{"compound": "intermetallic Ti2RhGa3", "space_group": "P6_3/mmc", "system": "substitutional lead impurity at the gallium site (PbGa) (11-fold site), site fraction 1/18", "method": "LDA", "density of states within about 0.4 eV of the Fermi level [states/eV per atom]": 0.617}
{"compound": "iron cobalt germanide Fe3Co4Ge", "space_group": "P4/mmm", "system": "substitutional copper impurity at the cobalt site (CuCo), site fraction 1/16", "method": "r²SCAN", "density of states within about 0.4 eV of the Fermi level [states/eV per atom]": 0.338, "spin polarisation near the Fermi level [%]": -10.80, "net spin moment of the cell [μB]": 61.22, "largest spin moment on one atom [μB]": 3.157}
{"compound": "intermetallic La3Au2Cu4", "space_group": "C2/m", "method": "r²SCAN+SOC", "density of states within about 0.4 eV of the Fermi level [states/eV per atom]": 0.649}
{"compound": "alpha-niobium subcarbide", "space_group": "Pnma", "system": "substitutional manganese impurity at the niobium site (MnNb) (site 2 of 2), site fraction 1/16", "method": "HSE06", "density of states within about 0.4 eV of the Fermi level [states/eV per atom]": 0.283, "spin polarisation near the Fermi level [%]": 8.04, "net spin moment of the cell [μB]": 2.184, "largest spin moment on one atom [μB]": 3.211}
{"compound": "Mo4InGeC2", "space_group": "P-6m2", "system": "substitutional nitrogen impurity at the carbon site (NC), site fraction 1/8", "method": "r²SCAN", "density of states within about 0.4 eV of the Fermi level [states/eV per atom]": 0.573}
{"compound": "intermetallic ZrRuPdGa", "space_group": "I-4m2", "method": "HSE12", "density of states within about 0.4 eV of the Fermi level [states/eV per atom]": 0.219}
{"compound": "intermetallic TiMo6", "space_group": "C2/m", "method": "vdW-DF-C09", "density of states within about 0.4 eV of the Fermi level [states/eV per atom]": 0.560}
{"compound": "titanium vanadium palladium silicide Ti3VPdSi3", "space_group": "Pm", "method": "HSEsol", "density of states within about 0.4 eV of the Fermi level [states/eV per atom]": 0.645}
{"compound": "intermetallic Nb5Ir7", "space_group": "Pmm2", "system": "substitutional tantalum impurity at the niobium site (TaNb) (site 2 of 3), 20% Ta-doped", "method": "vdW-DF-C09", "density of states within about 0.4 eV of the Fermi level [states/eV per atom]": 0.792}
{"compound": "intermetallic Ti4Ru2NiAl9", "space_group": "P4mm", "method": "GGA-PBEsol", "density of states within about 0.4 eV of the Fermi level [states/eV per atom]": 0.687}
{"compound": "Y3HfNi8", "space_group": "R3m", "system": "neutral Y vacancy (next to 12 Ni and 4 Y), 36-atom cell", "method": "HSE03", "density of states within about 0.4 eV of the Fermi level [states/eV per atom]": 0.539}
{"compound": "Ca3LaTi4O12", "space_group": "Pm", "system": "N substituting for O (site 4 of 8), 1 in 24", "method": "GGA-PBEsol", "density of states within about 0.4 eV of the Fermi level [states/eV per atom]": 0.160}
{"compound": "palladium platinum germanide PdPtGe", "space_group": "I-4m2", "system": "substitutional cobalt impurity at the platinum site (CoPt), 12.5% Co-doped", "method": "GGA-PBEsol", "density of states within about 0.4 eV of the Fermi level [states/eV per atom]": 0.405}
{"compound": "Zr3GeN", "space_group": "Cmcm", "system": "substitutional hafnium impurity at the zirconium site (HfZr) (14-fold site), site fraction 1/18", "method": "HISS", "density of states within about 0.4 eV of the Fermi level [states/eV per atom]": 0.331}
{"compound": "intermetallic LaPt4Ag", "space_group": "F-43m", "method": "r²SCAN", "density of states within about 0.4 eV of the Fermi level [states/eV per atom]": 0.559}
{"compound": "intermetallic Ca2GaBi4", "space_group": "I4/mmm", "system": "neutral vacant gallium site (VGa), supercell size: 28 atoms", "method": "HSE06", "remark": "doubtful", "density of states within about 0.4 eV of the Fermi level [states/eV per atom]": 0.390}
{"compound": "Y3Fe4Si4", "space_group": "I-43m", "system": "neutral Y vacancy, 33-atom cell", "method": "r²SCAN+rVV10", "density of states within about 0.4 eV of the Fermi level [states/eV per atom]": 0.848}
{"compound": "intermetallic YSc2Al", "space_group": "P4/mmm", "system": "neutral aluminum antisite on the yttrium site (AlY), supercell size: 32 atoms", "method": "r²SCAN+rVV10", "density of states within about 0.4 eV of the Fermi level [states/eV per atom]": 1.143}
{"compound": "yttrium aluminum oxide Y6Al2O", "space_group": "Fm-3m", "method": "r²SCAN", "density of states within about 0.4 eV of the Fermi level [states/eV per atom]": 0.866}
{"compound": "TaNbCAs", "space_group": "P-3m1", "system": "substitutional germanium impurity at the arsenic site (GeAs), site fraction 1/8", "method": "HSE06", "density of states within about 0.4 eV of the Fermi level [states/eV per atom]": 0.261}
{"compound": "barium tin bismuth oxide Ba2SnBiO6", "space_group": "Fm-3m", "system": "substitutional iron impurity at the bismuth site (FeBi), site fraction 1/4", "method": "AM05+U+SOC", "density of states within about 0.4 eV of the Fermi level [states/eV per atom]": 0.083, "net spin moment of the cell [μB]": 4.849, "largest spin moment on one atom [μB]": 4.233, "largest orbital moment on one atom, in size [μB]": 0.023}
{"compound": "intermetallic TaPtCuZn", "space_group": "F-43m", "system": "substitutional nickel impurity at the platinum site (NiPt), site fraction 1/8", "method": "HISS", "density of states within about 0.4 eV of the Fermi level [states/eV per atom]": 0.245}
{"compound": "intermetallic La4Pt", "space_group": "I4/m", "system": "neutral hydrogen interstitial (H_i), supercell size: 25 atoms", "method": "HSE06", "density of states within about 0.4 eV of the Fermi level [states/eV per atom]": 0.971}
{"compound": "titanium platinum selenide TiPt3Se8", "space_group": "P-3m1", "system": "neutral vacant platinum site (VPt) (site 2 of 2), supercell size: 36 atoms", "method": "HSE06+D3(BJ)", "density of states within about 0.4 eV of the Fermi level [states/eV per atom]": 0.142}
{"compound": "lanthanum ruthenium silicide LaRuSi2", "space_group": "P2_1/m", "system": "substitutional platinum impurity at the ruthenium site (PtRu), site fraction 1/8", "method": "r²SCAN", "density of states within about 0.4 eV of the Fermi level [states/eV per atom]": 0.370}
{"compound": "A15 Ti3Ir", "space_group": "Pm-3n", "system": "Ga substituting for Ti, 1 in 24", "method": "r²SCAN+SOC", "density of states within about 0.4 eV of the Fermi level [states/eV per atom]": 1.148}
{"compound": "iridium indium selenide Ir4InSe8", "space_group": "I-4m2", "method": "HSE06", "density of states within about 0.4 eV of the Fermi level [states/eV per atom]": 0.485}
{"compound": "intermetallic BaPdGa", "space_group": "P6_3/mmc", "method": "r²SCAN", "density of states within about 0.4 eV of the Fermi level [states/eV per atom]": 0.781}
{"compound": "tungsten chromium nitride W3Cr2N5", "space_group": "P-6m2", "system": "substitutional niobium impurity at the tungsten site (NbW) (site 2 of 2), site fraction 1/12", "method": "GGA-PBEsol", "density of states within about 0.4 eV of the Fermi level [states/eV per atom]": 0.650}
{"compound": "intermetallic Hf12TiAl3", "space_group": "P4/mmm", "system": "neutral argon interstitial (Ar_i), supercell size: 32 atoms", "method": "r²SCAN+SOC", "density of states within about 0.4 eV of the Fermi level [states/eV per atom]": 0.895}
{"compound": "manganese cobalt germanide MnCoGe", "space_group": "Cmcm", "method": "N12", "density of states within about 0.4 eV of the Fermi level [states/eV per atom]": 0.904, "spin polarisation near the Fermi level [%]": -19.19, "largest spin moment on one atom [μB]": 2.774, "observed": "MnCoGe (hexagonal Ni2In-type, P63/mmc): ordered moment 2.4 μB (for Mn, NMR)"}
{"compound": "RhNi3Al4", "space_group": "P4/mmm", "system": "Pd substituting for Rh, 1 in 4", "method": "GGA-PBEsol", "density of states within about 0.4 eV of the Fermi level [states/eV per atom]": 0.433}